PbSnSSe (P4/mmm, #123)
functional: PET-OMat-S (machine-learned potential)
V/N: 28 A^3/atom

ordered MoS1.5Se0.25Te0.25 (Pm, #6), under +1.5% shear between [010] and [001]
functional: PET-MAD-S 1.6+D3(BJ) (machine-learned potential)
E(ε) − E(0): 0.242 meV atom⁻¹
shear stress: 0.236 GPa

Ag3Cu3Sn2 (Pmm2, #25), (001)-plane biaxial strain: -1.5%
functional: GGA-PBEsol
DOS within ~0.2 eV of E_F: 0.284 states/eV per atom
E(ε) − E(0): 2.344 meV atom⁻¹
mean biaxial stress (tension positive): -1.153 GPa

CoNiPBr (P3m1, #156)
functional: LDA
magnetic moment per atom: 0.5 μ_B/atom

WTe2, sheet, +0.8% uniaxial strain in its plane, at right angles to a shortest lattice vector
functional: Stillinger-Weber (force field)
lowest zone-centre optic mode frequency (negative when imaginary): 111.2 cm-1

Sr2NbRuO6 (I4/m, #87)
functional: optB86b-vdW
remark: doubtful: it includes the strain energy of another functional's geometry
E_f: -2.7 eV atom⁻¹

rocksalt HfN
functional: AM05
V/N: 11 A^3/atom
expt.: volume = 11.53 Å³/atom (diffraction)

Sr4MgTi3O10 (I-4m2, #119)
functional: GGA-PBEsol
V/N: 13 A^3/atom

IrMoS4, sheet
functional: LDA
remark: doubtful
E_vac − E_F: 4.9 eV

Ba2Ni5Ga4 (Cmce, #64)
functional: GGA-PBE
cell parameter a: 9.993 Å
b-axis length: 14.02 Å
c: 5.775 Å

Co2PtNiSi4 (Pm, #6), (010)-plane biaxial strain: +1%
functional: PET-OMat-S (machine-learned potential)
E(ε) − E(0): 1.230 meV atom⁻¹
mean biaxial stress (tension positive): 1.481 GPa

SnSi2CGe2 (P3m1, #156)
functional: PET-MAD-S 1.6+D3(BJ) (machine-learned potential)
incompressibility: 89 GPa

ZrS2, sheet
functional: GGA-PBE
IP: 6.5 eV

ordered Ge0.75Si0.25 (P3m1, #156), (0001)-plane biaxial strain: -0.75%
functional: Tersoff (force field)
E(ε) − E(0): 1.504 meV atom⁻¹
mean biaxial stress (tension positive): -1.484 GPa

ordered Ru2Ge0.5Si0.5 (P-6m2, #187)
functional: r²SCAN
DOS within ~0.2 eV of E_F: 0.868 states/eV per atom
spin polarization P close to the Fermi level: -48.26 %
maximum local spin moment: 1.079 Bohr magnetons

In2Ga5N7 (I-4m2, #119)
functional: SevenNet-0+D3(BJ) (machine-learned potential)
lowest zone-centre optic mode frequency (negative when imaginary): 71.15 cm-1

BaCaZrNbO6 (F-43m)
functional: GGA-PBEsol
E_f: -3.1 eV atom⁻¹

InGaAlSb3 (Imm2), +2% biaxial strain in the (100) plane, other dimensions held
functional: PET-OMat-S (machine-learned potential)
remark: without LO-TO splitting
top zone-centre optical mode: 294 cm-1

ordered W0.5Mo0.5Se0.25Te1.75 (Pm, #6), (001)-plane biaxial strain: -2%
functional: rev-vdW-DF2
DOS within ~0.4 eV of E_F: 0.282 states/eV per atom

PbSi3Ge4 (P3m1, #156), (0001)-plane biaxial strain: -1.5%
functional: GGA-PBEsol
strain perpendicular to the (0001) plane: 0.884 %

In2GaAlS6 (R3), R3 order with 62% unlike pairs
functional: LDA
remark: doubtful: it includes the strain energy of another functional's geometry
E − E(R3 order, 25% unlike pairs): 13.27 meV atom⁻¹

ordered HfS0.25Se1.75 (P3m1, #156), +2% (0001) biaxial strain, out-of-plane dimension fixed
functional: HSE06@PBE
calculated band gap: 1.5 eV

NaSbF6 (Fm-3m), +1.6% uniaxial strain along [110], other dimensions held
functional: GGA-PBEsol
nearest-neighbor distance averaged over all atoms: 1.959 Å
minimum first-shell coordination distance d_min of F: 1.910 Å
longest F–neighbour distance in the first coordination sphere: 1.910 Å

tetragonal SnF2
functional: GGA-PBEsol
V/N: 17 A^3/atom
expt.: SnF2 (P212121): volume = 18.11 Å³/atom (diffraction)